Compound  Space group  Case  Theory  Remark  Result  measured
La<sub>2</sub>AgCu  Pmc2<sub>1</sub>  (110)-oriented surface, d<sub>slab</sub> = 3.7 Å  DFT-r2SCAN  -  surface energy per unit area 1.09 J/m^2  -
CuAl2-type CuIn2  I4/mcm  -  DFT-PBEsol  -  density of electronic states g(E) within roughly 0.4 eV on either side of the Fermi level 0.341 states/eV per atom  -
SrAuBi  F-43m  -  AM05  -  mean atomic volume 29.8 Å^3/atom  SrAuBi (P63/mmc): volume = 28.80 Å³/atom (diffraction)
ZrTa2C3  I4/mmm  neutral Zr vacancy, 30-atom cell  DFT-PBEsol  -  density of electronic states g(E) within roughly 0.4 eV on either side of the Fermi level 0.271 states/eV per atom  -
NbAu<sub>2</sub>  P6/mmm  -  DFT-r2SCAN  -  mean atomic volume 17.2 Å^3/atom  volume = 16.89 Å³/atom (diffraction)
HfTi<sub>2</sub>GeO<sub>8</sub>  Cm  point defect Zr<sub>Ti</sub> (5-fold site), substituted fraction x = 1/6  DFT-r2SCAN  -  substitution energy -0.93 eV  -
CaScSb  I4/mmm  neutral Sc vacancy, 30-atom cell, from the pure elements  DFT-PBEsol  -  defect formation energy 0.83 eV  -
Ta<sub>4</sub>NbMo<sub>5</sub>  P4/mmm  (101)-oriented surface, d<sub>slab</sub> = 9.4 Å  DFT-PBEsol  -  density of electronic states g(E) within roughly 0.2 eV on either side of the Fermi level 0.884 states/eV per atom  -
W<sub>3</sub>MoRu<sub>12</sub>  Pmm2  point defect V<sub>W</sub><sup>0</sup> (site 3 of 3), 32-atom host supercell  rev-vdW-DF2  -  density of electronic states g(E) within roughly 0.4 eV on either side of the Fermi level 0.995 states/eV per atom  -
Ca2Ir2GeSi  P4mm  neutral Ge vacancy, 24-atom cell, from the pure elements  DFT-HSE06  doubtful: it includes the strain energy of another functional's geometry  defect formation energy 2.75 eV  -
IrIn3  Cmcm  Hg substituting for In (3-fold site), 1 in 18  r2SCAN+SOC  doubtful: it includes the strain energy of another functional's geometry  substitution energy 0.52 eV  -
TaNbMoCr  F-43m  (110)-oriented surface, d<sub>slab</sub> = 8.9 Å  SevenNet-l3i5 (machine-learned potential)  -  surface energy per unit area 2.12 J/m^2  -
La4Ag3Sn  I4/mmm  -  vdW-DF3-opt2  -  density of electronic states g(E) within roughly 0.2 eV on either side of the Fermi level 1.176 states/eV per atom  -
Ti<sub>3</sub>AgCu<sub>4</sub>  Pmm2  point defect Ni<sub>Ag</sub>, substituted fraction x = 1/4  DFT-HSE06  doubtful: it includes the strain energy of another functional's geometry  substitution energy -0.48 eV  -
Pb<sub>2</sub>CdSe<sub>2</sub>Te  Immm  (010)-oriented surface, d<sub>slab</sub> = 9.1 Å  DFT-HSE06  -  computed min. direct gap 0.882 eV  -
Cr<sub>4</sub>AgZnTe<sub>8</sub>  F-43m  -  DFT-r2SCAN  -  density of electronic states g(E) within roughly 0.4 eV on either side of the Fermi level 0.260 states/eV per atom; degree of spin polarisation around E<sub>F</sub> 27.49 %; largest local magnetic moment (spin contribution) 3.261 Bohr magnetons  -
Ti<sub>5</sub>VGa<sub>6</sub>  Immm  (001)-oriented surface, d<sub>slab</sub> = 5.8 Å  DFT-HSE06  -  computed band gap E<sub>g</sub> 0.00 eV  -
Cs<sub>3</sub>VO<sub>2</sub>S<sub>2</sub>  Imm2  (100)-oriented surface, d<sub>slab</sub> = 13.0 Å  DFT-HSE06  -  computed band gap E<sub>g</sub> 3.22 eV  -
LaAuO<sub>3</sub>  P2<sub>1</sub>/m  (100)-oriented surface, d<sub>slab</sub> = 15.3 Å  DFT-PBEsol  -  electron affinity 2.59 eV  -
Cs<sub>4</sub>OBr<sub>2</sub>  I4/mmm  -  DFT-PBEsol  -  mean atomic volume 41.8 Å^3/atom  -
CaMg<sub>2</sub>Rh  Pnma  (010)-oriented surface, d<sub>slab</sub> = 3.9 Å  r2SCAN+SOC  doubtful: it includes the strain energy of another functional's geometry  surface energy per unit area 0.82 J/m^2  -
NaICl<sub>2</sub>  P6<sub>3</sub>/mmc  point defect Se<sub>I</sub>, substituted fraction x = 1/8  MACE-MPA-0 (machine-learned potential)  -  substitution energy 1.18 eV  -
In<sub>4</sub>GaPSb<sub>4</sub>  Cm  point defect V<sub>Sb</sub><sup>0</sup> (site 1 of 4), relative to the pure elements, supercell of 30 atoms  WC  doubtful: it includes the strain energy of another functional's geometry  defect formation energy 2.22 eV  -
CdIn<sub>2</sub>O<sub>4</sub>  I4<sub>1</sub>/amd  point defect Se<sub>Cd</sub>, substituted fraction x = 1/4  DFT-r2SCAN  -  unit cell dimension a 6.559 angstrom; lattice constant c 9.190 angstrom; mean dopant-site bond length (CN = 4) 2.320 angstrom; change in cell volume per atom 1.480 %  -